(001) MoCo2B4 surface (space group Immm), 6.2 Å thick
functional: GGA-PBEsol
electronic density of states near the Fermi level (within about 0.2 eV): 0.630 states/eV per atom

(100) Al3PAs2 surface (space group I-4m2), 5.9 Å thick
functional: HSE
ionization potential (IP): 5.88 eV

W2MoSi6 (space group C2/m)
functional: r²SCAN
electronic density of states near the Fermi level (within about 0.2 eV): 0.073 states/eV per atom

In3GaN4 (space group P-43m)
functional: GGA-PBE
remark: doubtful
θD from elastic constants: 406.8 K

Ge4Te3Se, two-dimensional (2D) nanosheet
functional: WC
remark: doubtful: it includes the strain energy of another functional's geometry
enthalpy of mixing from the two-dimensional end members GeSe and GeTe of the same structure type: 8.261 meV atom⁻¹

La2AsN (space group P4/mmm)
functional: MACE-MPA-0 (machine-learned potential)
formation energy referenced to the Fm-3m phases of LaN and LaAs: 360.2 meV atom⁻¹

A-type lanthana, neutral oxygen monovacancy (V_O) (6-fold site), 30-atom supercell, La-rich conditions
functional: SevenNet-0 (machine-learned potential)
energy of formation: 0.20 eV

magnesium iodide (MgI2), magnesium-site copper (Cu_Mg) in a sheet, substituted fraction x = 1/12
functional: AM05
vacuum work function: 5.87 eV

Al4PAs3 (space group Pmm2), neutral phosphorus on the arsenic site (P_As) (site 1 of 2), 32-site supercell, all Δμ = 0 relative to the elemental phases
functional: r²SCAN
energy of formation: -0.21 eV

beta-BiI (space group C2/m)
functional: PBE+D3+SOC
remark: doubtful: it includes the strain energy of another functional's geometry
formation energy: -0.62 eV per atom
observed: formation enthalpy -13.33 kcal/mol, or -0.289 eV/atom (298 K)

(110) LiMg2Ga surface (space group Fm-3m), 6.9 Å thick
functional: LDA
average distance from each atom to its closest neighbor: 2.815 Å
slab thickness between the outermost nuclei: 5.228 Å
smallest interatomic separation: 2.798 Å

HfWN2 (space group P-6m2)
functional: GGA-PBE
unit-cell parameter a: 2.947 Å
c-axis length: 5.901 Å

(11-20) CdHgS2 surface (space group R3m), 6.3 Å thick
functional: GGA-PBE
EA: 4.47 eV

C15 NbCo2, neutral niobium on the cobalt site (Nb_Co), cell size N_atoms = 24
functional: GGA-PBE
remark: doubtful
cell spin magnetic moment: 0.018 μ_B

MgZnO2 (space group Pmn21), (100) surface, 9.9 Å film
functional: PBE0@PBE
computed lowest direct bandgap: 4.577 eV
observed: MgZnO2 (alloy, P63mc): band gap 4.5 eV (film)

(001) Cd2P3I surface (space group C2/c), 11.1 Å thick
functional: GGA-PBEsol
remark: doubtful: a missing or small moment may come from starting with too little spin, or none
EA: 4.89 eV

ReNi2In (space group Fm-3m)
functional: GGA-PBEsol
net spin moment: 0.38 μB per atom

titanium(IV) sulfide (TiS2) (space group P-3m1)
functional: rev-vdW-DF2
volume: 18.6 Å³ per atom
observed: volume 19.14 Å³/atom (diffraction)

CdI2-type platinum diselenide, selenium-site iodine (I_Se), substituted fraction x = 1/18
functional: PBE+D3(BJ)
unit-cell parameter a: 3.787 Å
c-axis length: 4.913 Å
average nearest-neighbor distance at the 3-coordinate dopant site: 2.695 Å
volumetric strain based on volume per atom: 2.664 %

lithium gallium sulfide (LiGaS2) (space group R3m), (11-20) face, 5.4 Å thick
functional: GGA-PBE
ionization potential (IP): 6.08 eV

(100) Cd2SeTe surface (space group Pmn21), 4.4 Å thick
functional: PBEsol+D3(BJ)
E_surf: 0.46 J/m^2

(111) antifluorite diberyllium boride surface, 15.8 Å thick
functional: r2SCAN+D3(BJ)
remark: doubtful: it includes the strain energy of another functional's geometry
E_surf: 2.20 J/m^2

TaAg3 (space group Pm-3m)
functional: WC
electronic density of states near the Fermi level (within about 0.2 eV): 1.868 states/eV per atom

indium(III) antimonide (InSb), (110) face, 11.5 Å thick
functional: optB88-vdW
remark: doubtful: it includes the strain energy of another functional's geometry
E_surf: 0.49 J/m^2

TeSeO6 (space group C2)
functional: PBE+D3(BJ)
average distance from Te to its 6 nearest neighbors: 1.972 Å
average distance from Se to its 6 nearest neighbors: 1.844 Å

ZrPtSi2 (space group Pmn21)
functional: WC
remark: doubtful: it includes the strain energy of another functional's geometry
formation energy: -0.78 eV per atom

FeNi2Br6 (space group C2/m), two-dimensional (2D) nanosheet, 2 layers thick
functional: rev-vdW-DF2
maximum local spin moment: 3.493 μ_B

GeBi4Te7 (space group P-3m1), neutral tellurium monovacancy (V_Te) (site 4 of 4), 36-site supercell, all Δμ = 0 relative to the elemental phases
functional: r²SCAN
remark: doubtful: it includes the strain energy of another functional's geometry
energy of formation: 1.92 eV

(100) Si2CN4 surface (space group Aea2), 8.3 Å thick
functional: PBE+D3
EA: 3.09 eV

YScIn2N4 (space group Pmmm), yttrium-site hafnium (Hf_Y), substituted fraction x = 1/4
functional: RPBE
remark: doubtful: it includes the strain energy of another functional's geometry
substitutional energy: -0.07 eV

SnGe2SiO8 (space group C2), germanium-site antimony (Sb_Ge), substituted fraction x = 1/4
functional: GGA-PBE
cell spin magnetic moment: 1 μ_B
maximum local spin moment: 0.448 μ_B

L11 NiCu (space group R-3m), neutral nickel monovacancy (V_Ni), 32-atom supercell, Cu-rich conditions
functional: GGA-PBEsol
energy of formation: 1.68 eV